Calculated properties

At the BLYP level, perovskite EuMnO₃ shows a G (polycrystalline average) of 66.0 GPa, an aggregate Young's modulus of 172 GPa, an orientation-averaged Poisson's ratio of 0.306, a C11 of 203 GPa, a C12 of 110 GPa and a C13 of 95.6 GPa.

According to r2SCAN+D4, modified-fluorite RuO₂ has a G (polycrystalline average) of 162 GPa, an aggregate Young's modulus of 404 GPa, an orientation-averaged Poisson's ratio of 0.248, a C11 of 454 GPa, a C12 of 174 GPa and a C13 of 174 GPa.

According to r2SCAN0, Al2 Ca3 O12 Si3 (Ia-3d, No. 230) has a G (polycrystalline average) of 115 GPa, an aggregate Young's modulus of 283 GPa, an orientation-averaged Poisson's ratio of 0.237, a C11 of 343 GPa, a C12 of 98.0 GPa and a C13 of 98.0 GPa. Experimentally, it has a shear modulus of 104 GPa (garnet, 298 K), a Poisson's ratio of 0.234 (295 K, Voigt-Reuss-Hill average of measured elastic constants), a C11 of 318.9 GPa (grossular garnet, single crystal, 300 K) and a C12 of 92.2 GPa (grossular garnet, single crystal, 300 K).

According to revPBE, alpha-W has a G (polycrystalline average) of 148 GPa, an aggregate Young's modulus of 382 GPa, an orientation-averaged Poisson's ratio of 0.287, a C11 of 510 GPa, a C12 of 192 GPa and a C13 of 192 GPa. As measured, W (Im-3m) has a shear modulus of 160 GPa (isotropic-solid value), a Young's modulus of 400 GPa (bulk), a Poisson's ratio of 0.284 (bcc), a C11 of 523 GPa (single crystal, 293 K) and a C12 of 204.5 GPa (single crystal, 300 K, adiabatic).

At the vdW-DF-cx level, barium zinc fluoride (BaZnF₄) (Cmc2₁, No. 36) shows a G (polycrystalline average) of 25.1 GPa, an aggregate Young's modulus of 65.8 GPa, an orientation-averaged Poisson's ratio of 0.310, a C11 of 132 GPa, a C12 of 43.4 GPa and a C13 of 62.6 GPa.

According to DFT-r2SCAN, alpha-WB has a G (polycrystalline average) of 221 GPa, an aggregate Young's modulus of 550 GPa, an orientation-averaged Poisson's ratio of 0.247, a C11 of 598 GPa, a C12 of 242 GPa and a C13 of 240 GPa. When WB (β, orthorhombic Bf CrB-type, Cmcm) is measured, the Young's modulus is 608 GPa.

At the AM05 level, BIBO (BiB₃O₆) (remark: it relaxed far from the starting structure) shows a G (polycrystalline average) of 24.6 GPa, an aggregate Young's modulus of 62.9 GPa, an orientation-averaged Poisson's ratio of 0.279, a C11 of 163 GPa, a C12 of 66.3 GPa and a C13 of 60.1 GPa.

At the vdW-DF3-opt2 level, Ge1 Hf1 O4 (I4₁/a, No. 88) shows a G (polycrystalline average) of 98.4 GPa, an aggregate Young's modulus of 258 GPa, an orientation-averaged Poisson's ratio of 0.312, a C11 of 422 GPa, a C12 of 174 GPa and a C13 of 139 GPa.

According to vdW-DF3-opt2, rock salt PbTe has a G (polycrystalline average) of 25.9 GPa, an aggregate Young's modulus of 64.6 GPa, an orientation-averaged Poisson's ratio of 0.247, a C11 of 120 GPa, a C12 of 3.7 GPa and a C13 of 3.7 GPa. As measured, it has a shear modulus of 21.1 GPa (rock salt, ultrasonic sound velocity), a Young's modulus of 54.1 GPa (rock salt, ultrasonic sound velocity), a Poisson's ratio of 0.28 (300 K, ultrasonic pulse-echo), a C11 of 107.95 GPa (altaite, 298 K) and a C12 of 7.64 GPa (single crystal, 303.2 K).

At the r2SCAN0 level, calcium copper oxide (Ca₂CuO₃) (Immm, No. 71) shows a G (polycrystalline average) of 75.6 GPa, an aggregate Young's modulus of 190 GPa, an orientation-averaged Poisson's ratio of 0.259, a C11 of 204 GPa, a C12 of 40.2 GPa and a C13 of 47.4 GPa.

At the RPBE level, rock salt NaF shows a G (polycrystalline average) of 25.6 GPa, an aggregate Young's modulus of 62.6 GPa, an orientation-averaged Poisson's ratio of 0.223, a C11 of 71.6 GPa, a C12 of 20.6 GPa and a C13 of 20.6 GPa. Measurements on it find a shear modulus of 31.2 GPa (isotropic average of measured elastic constants), a Young's modulus of 76 GPa, a Poisson's ratio of 0.236 (NaCl structure, polycrystal, 298 K, Voigt-Reuss-Hill average of single-crystal constants, from single-crystal elastic constants), a C11 of 97 GPa (cubic, single crystal, 298 K) and a C12 of 24.4 GPa (single crystal, 298 K).

At the LAK level, B3 Ca4 Gd1 O10 (Cm, No. 8) shows a G (polycrystalline average) of 45.1 GPa, an aggregate Young's modulus of 119 GPa, an orientation-averaged Poisson's ratio of 0.318, a C11 of 175 GPa, a C12 of 69.4 GPa and a C13 of 85.5 GPa.

According to DFT-r2SCAN, wurtzite GaN (P6₃mc, No. 186) has a G (polycrystalline average) of 114 GPa, an aggregate Young's modulus of 287 GPa, an orientation-averaged Poisson's ratio of 0.257, a C11 of 363 GPa, a C12 of 133 GPa and a C13 of 95.0 GPa. In experiments on GaN (P63mc), the shear modulus is 121 GPa (hexagonal, Voigt average of measured single-crystal stiffnesses), the Young's modulus is 305 GPa (hexagonal, Voigt average of measured single-crystal stiffnesses), the Poisson's ratio is 0.23 (biaxial strain, survey of literature data, x-ray lattice strain), the C11 is 377 GPa (wurtzite, single crystal, 300 K, ultrasound resonance), the C12 is 145 GPa (single crystal, 300 K) and the C13 is 106 GPa (single crystal, 300 K).

According to RPBE, nickel silicide (Ni₃₁Si₁₂) (P321, No. 150) has a G (polycrystalline average) of 63.8 GPa, an aggregate Young's modulus of 172 GPa, an orientation-averaged Poisson's ratio of 0.345, a C11 of 280 GPa, a C12 of 150 GPa and a C13 of 132 GPa. Experiment gives Ni31Si12 (P321) a Young's modulus of 177 GPa (average in polycrystalline thin film).

At the DFT (LDA) level, zinc blende GaP shows a G (polycrystalline average) of 56.0 GPa, an aggregate Young's modulus of 139 GPa, an orientation-averaged Poisson's ratio of 0.242, a C11 of 142 GPa, a C12 of 63.9 GPa and a C13 of 63.9 GPa. When GaP (F-43m) is measured, the shear modulus is 55.3 GPa (isotropic average of measured elastic constants), the Young's modulus is 140 GPa, the Poisson's ratio is 0.244 (isotropic average of measured elastic constants), the C11 is 141.2 GPa (cubic ZnS structure) and the C12 is 62.53 GPa (single crystal, 300 K).

At the DFT (LDA) level, B2 CsCl shows a G (polycrystalline average) of 14.1 GPa, an aggregate Young's modulus of 35.6 GPa, an orientation-averaged Poisson's ratio of 0.261, a C11 of 44.4 GPa, a C12 of 15.0 GPa and a C13 of 15.0 GPa. In experiments on it, the shear modulus is 10 GPa (cubic, polycrystal, 293 K), the Young's modulus is 25 GPa (cubic, polycrystal, 293 K), the Poisson's ratio is 0.27, the C11 is 36.4 GPa (cesium chloride) and the C12 is 8.82 GPa (CsCl type, single crystal, 298 K).

According to RPBE, cerium nickel carbide (CeNiC₂) (Amm2, No. 38) has a G (polycrystalline average) of 68.6 GPa, an aggregate Young's modulus of 174 GPa, an orientation-averaged Poisson's ratio of 0.269, a C11 of 169 GPa, a C12 of 55.5 GPa and a C13 of 75.9 GPa.

At the vdW-DF-cx level, indium vanadium oxide (InVO₄) (Cmcm, No. 63) shows a G (polycrystalline average) of 41.7 GPa, an aggregate Young's modulus of 107 GPa, an orientation-averaged Poisson's ratio of 0.278, a C11 of 200 GPa, a C12 of 62.6 GPa and a C13 of 72.3 GPa.

At the DFT-r2SCAN level, hcp Ho (P6₃/mmc, No. 194) shows a G (polycrystalline average) of 30.5 GPa, an aggregate Young's modulus of 74.1 GPa, an orientation-averaged Poisson's ratio of 0.214, a C11 of 87.3 GPa, a C12 of 29.7 GPa and a C13 of 16.9 GPa. Experiment gives it a shear modulus of 26 GPa (polycrystal, 298 K), a Young's modulus of 67.1 GPa (hexagonal, 298 K), a Poisson's ratio of 0.26 (hcp), a C11 of 76.5 GPa (295 K, measured values compiled by Hearmon), a C12 of 26 GPa (α, hcp, single crystal, 300 K, adiabatic) and a C13 of 21 GPa (295 K, measured values compiled by Hearmon).

At the optB88-vdW level, B2 NiAl shows a G (polycrystalline average) of 68.8 GPa, an aggregate Young's modulus of 181 GPa, an orientation-averaged Poisson's ratio of 0.313, a C11 of 206 GPa, a C12 of 138 GPa and a C13 of 138 GPa. In experiments on NiAl (Pm-3m), the shear modulus is 71.5 GPa (B2, 298 K), the Young's modulus is 190 GPa, the Poisson's ratio is 0.31 (single crystal, aggregate average of measured single-crystal constants), the C11 is 199 GPa and the C12 is 135.4 GPa (single crystal).

According to PBE0, cubic SrTiO₃ has a G (polycrystalline average) of 125 GPa, an aggregate Young's modulus of 309 GPa, an orientation-averaged Poisson's ratio of 0.235, a C11 of 358 GPa, a C12 of 113 GPa and a C13 of 113 GPa. When it is measured, the shear modulus is 115 GPa, the Young's modulus is 267 GPa, the Poisson's ratio is 0.24, the C11 is 311.6 GPa (cubic perovskite, single crystal, 295 K, resonant ultrasound spectroscopy) and the C12 is 102.5 GPa (single crystal, 293 K, ultrasonic).

According to vdW-DF3-opt2, ytterbium silver germanide (YbAgGe) (P-62m, No. 189) has a G (polycrystalline average) of 34.5 GPa, an aggregate Young's modulus of 90.0 GPa, an orientation-averaged Poisson's ratio of 0.306, a C11 of 112 GPa, a C12 of 50.2 GPa and a C13 of 66.3 GPa. When YbAgGe (P-62m) is measured, the C11 is 61.8 GPa (ZrNiAl type, single crystal, 4.2 K, ultrasonic phase comparison).

At the BLYP level, rutile GeO₂ (P4₂/mnm, No. 136) shows a G (polycrystalline average) of 116 GPa, an aggregate Young's modulus of 286 GPa, an orientation-averaged Poisson's ratio of 0.235, a C11 of 232 GPa, a C12 of 114 GPa and a C13 of 137 GPa. When it is measured, the shear modulus is 150 GPa (tetragonal, isotropic average), the Young's modulus is 378 GPa (tetragonal), the Poisson's ratio is 0.256 (rutile, 293 K, Hill average of single-crystal elastic constants, ultrasonic pulse), the C11 is 337.2 GPa (single crystal, ultrasonics), the C12 is 188.2 GPa (single crystal, ultrasonics) and the C13 is 187.4 GPa (rutile structure, 298 K).

At the DFT-r2SCAN level, HoVO4 (I41/amd) shows a G (polycrystalline average) of 55.0 GPa, an aggregate Young's modulus of 147 GPa, an orientation-averaged Poisson's ratio of 0.333, a C11 of 264 GPa, a C12 of 54.0 GPa and a C13 of 93.7 GPa. Experiment gives it a C11 of 246.4 GPa.